Computed values

At the vdW-DF3-opt1 level, rock-salt BaSe shows a volume per atom of 35.4 Å³/atom. When BaSe (Fm-3m) is measured, the volume is 35.94 Å³/atom (diffraction).

At the GFN1-xTB (tight binding) level, GeC [P-6m2] shows a volume per atom of 11.3 Å³/atom.

At the LDA level, RbN3 [P4/mmm] shows a volume per atom of 17.4 Å³/atom.

According to PBEsol, Ga2In2BAs5 [I-4m2] has a volume per atom of 22.7 Å³/atom.

According to PBEsol, TcKRb2O4 [I-4] has a volume per atom of 19.9 Å³/atom.

At the SCAN+rVV10 level, Li2CsSeCl [I4mm] shows a volume per atom of 25.1 Å³/atom.

At the LDA level, AlNiSc2 [P4/mmm] shows a volume per atom of 16.4 Å³/atom.

At the MACE-MPA-0 (machine-learned potential) level, CsBiO2 [C2/c] shows a volume per atom of 26.3 Å³/atom.